Simulation summary

PBEsol gives SnPt₂HfCa (I4̄m2) (at the lattice parameters of CaTiPt₂Sn) (remark: without LO-TO splitting) a highest zone-center phonon frequency of 212 cm⁻¹.

PBEsol gives HfBaAs₂O₈ (P3̄) a mean electron effective mass of 0.50 electron masses.

r2SCAN gives Co4CuAgAl2 (Cmmm) (+1.5% biaxial strain in the (001) plane) a volume of 13 Å³ per atom.

mTASK gives Sc2InAlN4 (Pm) a mean electron effective mass of 0.28 electron masses.

HISS+SOC gives ScLaO₃ (P6₃/mmc) a calculated band gap of 5.7 eV. Experimentally, ScLaO3 (Pnma) has a band gap of 6.0 eV (onset of optical conductivity).

HISS predicts that AlGa₂In₂Sb₅ (I4̄m2) has a mean electron effective mass of 0.06 electron masses.

r2SCAN gives Cd₇S₂Se₂Te₃ (R3m) a volume of 30 Å³ per atom.

r2SCAN predicts that Sc2RuCo (P4/mmm) has a resistivity at 300 K of 5 μΩ cm.

r2SCAN gives ScYO₂S (P4mm) a density of 3.861 g/cm³, a mean distance to the nearest neighbour of 2.184 Å, a lattice constant a of 3.820 Å, a lattice constant c of 5.832 Å and a mean distance from the Y site to its 4 nearest neighbours of 2.287 Å.

SevenNet-l3i5 (machine-learned potential) gives PdRb₂F₅ (P4/mmm) (-2.4% isotropic strain within the (100) plane) an energy relative to the unstrained cell of 4.500 meV/atom and a mean in-plane stress, positive in tension of -1.521 GPa.

HSE06 gives Cu₈Ru (I4/mmm) a formation energy of 0.2 eV per atom.

PBEsol gives Ba2HFI2 (P-4m2) (-0.8% uniaxial strain along [110]) a lowest optical phonon at the zone centre (negative if imaginary) of 64.49 cm⁻¹, a mean electronic relative permittivity of 4.380 and a long-wavelength refractive index (mean over directions) of 2.093.

PBEsol gives Cs₅H₃F₂ (C2/m) (-2.4% isotropic strain within the (001) plane) a lowest optical phonon at the zone centre (negative if imaginary) of 37.51 cm⁻¹, a mean electronic relative permittivity of 2.981 and a long-wavelength refractive index (mean over directions) of 1.727.

r2SCAN predicts that MgSr₂Sb₂ (Cmc2₁) has a lattice constant a of 4.773 Å, a lattice constant b of 17.89 Å, a lattice constant c of 8.036 Å, a density of 4.290 g/cm³, a mean distance to the nearest neighbour of 3.053 Å and a mean distance from Sb to its 2 nearest neighbours of 2.919 Å.

HSE06 predicts that Al₂Ga₂NP₃ (C2) has a calculated smallest direct gap of 1.735 eV and a hole mass (harmonic mean over directions) of 0.356 m_e.

PET-OMAD-S (machine-learned potential) predicts that CdMgSi₂Sb₃As (P1) has a volume of 28 Å³ per atom.